With DFT (PBEsol), we obtain for NaPt₂Se₃ (R-3m) (remark: doubtful: two programs disagree under PBEsol) an isotropic average of the lattice thermal conductivity tensor at 300 K of 2.755 W m-1 K-1 and a lattice thermal conductivity (κxx + κyy + κzz)/3 at 300 K with one isotope per element of 2.808 W m-1 K-1.
Calculations on GaAlSb2 (P2/m) with M06-2X (remark: doubtful) yield a theoretical minimum direct band gap of 2.465 eV.
With DFT (PBEsol), we obtain for FrHO (Cmc2₁) an average volume per atom of 18.6 Å^3/atom.
Calculations on Al₂C (P6₃/mmc) with rev-vdW-DF2 (remark: without LO-TO splitting) yield a highest Γ-point phonon frequency of 655 cm⁻¹.
With DFT (PBEsol), we obtain for Pb2SeTe (R-3m) a lowest optical phonon frequency at Γ (imaginary shown as negative) of 46.88 cm⁻¹, an isotropic average of the lattice thermal conductivity tensor at 300 K of 1.573 W m-1 K-1, a phonon thermal conductivity perpendicular to the c-axis at 300 K of 1.528 W m-1 K-1 and a lattice thermal conductivity (κxx + κyy + κzz)/3 at 300 K with one isotope per element of 1.576 W m-1 K-1. When PbTe0.5Se0.5 (alloy, Fm-3m) is measured, the thermal conductivity is 0.88 W/(m K) (295 K, less the electrons' part).
Calculations on orthorhombic Sb₂S₃ with rVV10 yield an average volume per atom of 25.5 Å^3/atom. When it is measured, the volume is 24.30 Å³/atom (diffraction).
With r2SCAN meta-GGA, we obtain for YNi₄Sn (Cmmm) a DOS within ~0.2 eV of EF of 0.744 states/eV per atom.
Calculations on MgGa₃ (P4/mmm) with DFT-LDA yield an enthalpy of formation of -0.10 eV/atom.
Calculations on K2NiF4-type Sr₂TiO₄ (sheared by +1.2% between the [110] and [001] axes) with DFT (PBEsol) yield a lowest optical phonon frequency at Γ (imaginary shown as negative) of 112.8 cm⁻¹, an average ε∞ of 5.027 and a zero-frequency electronic refractive index (directional average) of 2.242. Experiment gives unstrained Sr2TiO4 (I4/mmm) an electronic permittivity of 4.5 (powder, infrared reflectivity fit).
Calculations on Ag₄Al₃ (Immm) (+2% isotropic strain within the (001) plane) with DFT (PBEsol) yield a lowest optical phonon frequency at Γ (imaginary shown as negative) of 49.94 cm⁻¹.
Calculations on AlNi₄Sb (F-43m) with DFT-LDA yield an enthalpy of formation of -0.14 eV/atom.
Calculations on BeZnSi₂As₄ (I-4) with DFT (PBEsol) (remark: doubtful) yield an electron effective mass m* of 0.30 m_e.
Calculations on Ti₃TaC (Pm-3m) with vdW-DF-cx yield an enthalpy of formation of -0.30 eV/atom.
Calculations on ScAlTa₂O₈ (Imm2) with DFT (PBEsol) yield a zero-frequency electronic refractive index (directional average) of 2.250.
Calculations on ZrTe₂S (P2₁/m) with DFT-LDA (remark: doubtful: it includes the strain energy of another functional's geometry) yield an enthalpy of formation of -0.92 eV/atom.
Calculations on Zr₃Pt₆Fe₂Co (C2/m) with r2SCAN meta-GGA yield an enthalpy of formation of -0.78 eV/atom.
With DFT (PBEsol), we obtain for InGa₄Al₂Sb₇ (R3m) a shear modulus (VRH average) of 27.77 GPa, an E_Hill of 70.32 GPa, an elastic stiffness constant C11 of 90.78 GPa, an elastic stiffness constant C12 of 31.68 GPa, an elastic stiffness constant C13 of 26.88 GPa and an elastic stiffness constant C33 of 98.62 GPa.
With HSE06+D3(BJ), we obtain for V₂O₅ (P-1) (under uniaxial strain of +2% in the [100] direction, other dimensions fixed) a lowest optical phonon frequency at Γ (imaginary shown as negative) of 75.99 cm⁻¹.
Calculations on Ta₅Si (Cmmm) with rev-vdW-DF2 yield an average volume per atom of 17.2 Å^3/atom.
With r2SCAN meta-GGA, we obtain for chalcopyrite CdGeP2 (I-42d) (-1.5% uniaxial strain along [001], other dimensions held) a total energy per atom referenced to zero strain of 1.600 meV per atom and a σ (uniaxial, tension positive) of -1.528 GPa.
Calculations on Ti3MoAl2 (P-3m1) with DFT (PBEsol) yield an elastic stiffness constant C33 of 275.5 GPa, an elastic stiffness constant C44 of 67.03 GPa, a directionally averaged bare plasma frequency of 1.593 eV, an intraband plasma energy for polarisation parallel to the basal plane of 1.633 eV, an intraband plasma energy for polarisation parallel to the c axis of 1.511 eV and a product of resistivity and electron mean free path, averaged over directions of 40.40 10⁻¹⁶ Ω m².
Calculations on ordered KAlSe₀.₅S₁.₅ (P1) with PET-MAD-S 1.6 (machine-learned potential) yield an enthalpy of formation of -1.46 eV/atom.
Calculations on VPt (P4/mmm) with TPSS yield a DOS within ~0.2 eV of EF of 0.680 states/eV per atom and an avg. Fermi velocity vF of 4.654 10⁵ m/s.
Calculations on ordered Cd₀.₂₅Zn₀.₇₅Se₀.₇₅Te₀.₂₅ (R3m) with SevenNet-l3i5 (machine-learned potential) (remark: without LO-TO splitting) yield a highest Γ-point phonon frequency of 190 cm⁻¹.
With DFT (PBEsol), we obtain for Cd₂Mg₄S₃Se₃ (P3m1) a bulk elastic modulus of 53 GPa.
With MACE-MPA-0 (machine-learned potential), we obtain for RbPN2 (Fd-3m) an enthalpy of formation of -0.48 eV/atom.
Calculations on In₂GaAsSb₂ (P3m1) (+1.5% isotropic strain within the (0001) plane) with r2SCAN meta-GGA yield a lowest optical phonon frequency at Γ (imaginary shown as negative) of 25.90 cm⁻¹.
With DFT-LDA, we obtain for CsO₄Br (F-43m) a bulk elastic modulus of 26 GPa.
With BEEF-vdW, we obtain for ordered Hf₁.₅Zr₀.₅CN (P4mm) a DOS within ~0.2 eV of EF of 0.201 states/eV per atom.
With DFT (PBEsol), we obtain for SrCa3Pt (Pm-3m) a DOS within ~0.2 eV of EF of 0.647 states/eV per atom, a shear modulus (VRH average) of 16.51 GPa, an E_Hill of 41.87 GPa, an elastic stiffness constant C11 of 61.22 GPa, an elastic stiffness constant C12 of 14.50 GPa and an elastic stiffness constant C44 of 13.05 GPa.
With r2SCAN+rVV10, we obtain for Zr₂VB₄ (Immm) ((001)-plane biaxial strain: +2.4%, cell clamped out of plane) a theoretical band-gap energy of 0.00 eV.
With MACE-MPA-0 (machine-learned potential), we obtain for SrCaLa₂Au (P4/mmm) an elastic stiffness constant C44 of 8.87 GPa, a Voigt-Reuss-Hill Poisson ratio ν_VRH of 0.328, a longitudinal sound speed in the polycrystalline material of 2.884 km/s, a speed of sound (shear waves, polycrystal) of 1.460 km/s and a θD from elastic constants of 140.7 K.